{"compound": "MoN", "space_group": "P63/mmc, hexagonal", "system": "under uniaxial strain of +2.4% in the [1-100] direction", "method": "HSE06", "computed energy gap [eV]": 0.0, "experiment": "unstrained MoN (hexagonal, ordered, P63mc): band gap = 0 eV (a metal, no gap)"}
{"compound": "CF4 phase II", "method": "MACE-MPA-0+D3(BJ) (machine-learned potential)", "atomic volume [Å³ per atom]": 15, "experiment": "volume = 13.32 Å³/atom (diffraction)"}
{"compound": "NbAgCu4", "space_group": "F-43m, cubic", "method": "MS1", "formation energy per atom [eV/atom]": 0.1}
{"compound": "Ti5IrGa2", "space_group": "I4/mmm", "method": "HSE06", "lowest zone-center optical phonon frequency (negative if imaginary) [cm^-1]": 119.6}